AgCuAl (P3m1, No. 156) (at 9 GPa) was studied in LAK, where its calculated energy gap equals 0.00 eV. RbYMo2O6 (P4/mmm) (on the lattice of RbYV2O6) was studied in HSE, where its calculated energy gap equals 0.00 eV. gallium mononitride was studied in HSE, where its calculated energy gap equals 2.76 eV. Experiment gives it a band gap of 3.39 eV (2H, direct). Nb₅Se₄ (I4/m, No. 87) was studied in r²SCAN, where its calculated energy gap equals 0.00 eV. When Nb5Se4 (I4/m) is measured, the band gap is 0 eV (a metal, no gap). Within HSE06@PBE, Tl₂InI₃ (Cmmm, No. 65) is found to have a calculated energy gap of 1.38 eV. Within revPBE, SiGe (P-6m2, No. 187) (+2% uniaxial strain along [11-20], other dimensions held) is found to have a calculated energy gap of 0.34 eV. When Si0.5Ge0.5 (alloy, amorphous) is measured, the optical gap is 1.45 eV (film, hydrogenated a-Si,Ge:H, about 50 at.% Ge, glow discharge, Tauc plot). AuAg₉In₂ (Cmmm, No. 65) (at 12 GPa) was studied in LDA, where its calculated energy gap equals 0.00 eV. W₃MoO₈ (P-6m2, No. 187) was studied in rev-vdW-DF2, where its calculated energy gap equals 0.29 eV.